DFT results

Task: estimate the HSE06 result for the silver mercury aluminum sulfide AgHg2AlS4 (Pmn2_1, orthorhombic).
Answer: calculated minimum direct band gap 1.67 eV, calculated band gap in the presence of spin-orbit coupling 1.66 eV, crystal density 5.83 g/cc and formation energy with respect to competing phases 4 meV/atom

Task: estimate the r²SCAN result for the Mg-Ga compound Mg3Ga (Pm-3m, cubic).
Answer: compression modulus 47 GPa

Q: What does r²SCAN give for a neutral Cu monovacancy in Cu2 S1 Se2 Sn1 (Cmc2_1, orthorhombic) (Cu-rich regime)?
A: The defect formation enthalpy ΔHf is 0.44 eV.

Task: estimate the r2SCAN+rVV10 result for Ag1 Hg1 Sb1 Se2 (P2_1/m, monoclinic).
Answer: volume 28.4 Å³/atom

Q: What does r2SCAN+U give for the lanthanum copper aluminum oxide La15Cu16AlO48 (R3, rhombohedral)?
A: The maximum local magnetic moment is 0.80 Bohr magnetons and the saturation magnetisation μ_0M_s is 0.00 T.

Q: What does r2SCAN+rVV10 give for DyRhBi (P-62m)?
A: The equilibrium crystal shape (ECS) elongation is 1, the equilibrium crystal shape (ECS) flatness is 1.09, the dominant facet family's share of the equilibrium crystal shape (ECS) area is 69 %, the area-weighted mean surface energy from the Wulff construction is 1.13 J/m², the formation energy of a 5-nanometer particle is -0.671 eV per atom and the Wadell sphericity of the Wulff polyhedron is 0.94.

Q: What does r²SCAN give for the Ca-Ni-Zn-Al compound CaNi3ZnAl (P-6m2, hexagonal)?
A: The shear modulus is 64 GPa and the modulus of elasticity in tension is 162 GPa.

Task: estimate the r²SCAN result for Na2Zn2C12O12·2H2O (P2_1/c, monoclinic).
Answer: crystal density 2.54 g/cc, formation energy with respect to competing phases 145 meV/atom and atomization energy per atom 5.32 eV per atom

Q: What does r2SCAN+rVV10 give for the (1-11) surface of InRe4C14O14I3 (P-1) (remark: perhaps lowered by a distortion)?
A: The surface energy is 0.07 J/m².

Q: What does HSE06 give for ordered Mg0.5Zn0.5O (P3m1, trigonal) (remark: or more)?
A: The smallest HSE06-calculated vertical energy difference between the electron band and the next band near the CB edge is 3 eV and the min[E_CB2(k) − E_CB1(k)] for k near the CBM (HSE06, up to 5 eV) is 5.00 eV.

Task: estimate the r²SCAN result for a neutral Te monovacancy in ordered Hg0.4Cd0.4Zn0.2Te (C2, monoclinic) (Te-rich regime).
Answer: defect formation enthalpy ΔHf 1.79 eV

Q: What does r2SCAN0 give for ordered Ba0.5Sr0.5O (R-3m, rhombohedral)?
A: The formation enthalpy is -2.83 eV per atom.

Q: What does r²SCAN give for Bi1 Cu1 Ge1 Y2(10-13) surface (P6_3/mmc, hexagonal)?
A: The surface energy is 1.13 J/m².

Task: estimate the r²SCAN result for Se in an interstitial position in platinum zinc antimonide Pt9Zn2Sb (P4/mmm, tetragonal) (remark: with the framework broken).
Answer: interstitial selenium binding energy -2.87 eV

Q: What does an optimally tuned hybrid (PBE-based) give for As2 Se1 Te2 (R-3m, rhombohedral)?
A: The tuned fraction of short-range exact exchange is 15.8 % and the quadratic spread of the Wannier function used to tune the functional is 5.02 Å².

Q: What does r2SCAN, with the LDA for the positron give for F6 Hg2 Ni2 S1 (Fd-3m, cubic)?
A: The positron lifetime in the defect-free lattice is 158.9 ps.

Q: What does r²SCAN give for the yttrium palladium antimonide YPdSb (P4/nmm, tetragonal)?
A: The total magnetic moment per atom is 0.00 μB/atom.

Task: estimate the a fit to the RPA's screening (on r2SCAN's bands) result for Pb2Bi2Se5 (P-3m1).
Answer: inverse screening radius 1.17 Å⁻¹

Q: What does r²SCAN give for the (100) facet of SrMgP2O7 (strontium magnesium pyrophosphate) (P2_1/c, monoclinic)?
A: The ionization potential (IP) is 5.62 eV.

Task: estimate the r²SCAN result for Sr8Pd23MoO32 (I-4m2).
Answer: total magnetic moment per atom 0.03 μB/atom

Task: estimate the r²SCAN result for the (001) facet of Ti-Mo compound Ti5Mo (P-1, triclinic) (remark: on (001), next to Ti).
Answer: DFT-r2SCAN reaction barrier for CH4 dissociation starting from the free molecule and clean surface 0.144 eV, final-state energy for CH4 dissociation onto adjacent sites (r2SCAN) -1.45 eV and CH4 dissociation TS energy (r2SCAN) 0.14 eV

Task: estimate the an optimally tuned hybrid with spin-orbit coupling result for the sodium copper phosphide Na2CuP (Cmcm, orthorhombic).
Answer: calculated bandgap energy 1.48 eV

Q: What does r²SCAN give for RuPd15B8 (Cm)?
A: The crystal density is 9.76 g/cc, the formation energy with respect to competing phases is 26 meV/atom, the atomization energy per atom is 5.14 eV per atom and the DOS(EF) is 0.27 per eV per atom.

Task: estimate the GGA-PBEsol result for Mn2 S4 Si1 (Pnma, orthorhombic).
Answer: volume 18.3 Å³/atom
Measurements on it find a volume of 20.00 Å³/atom (diffraction).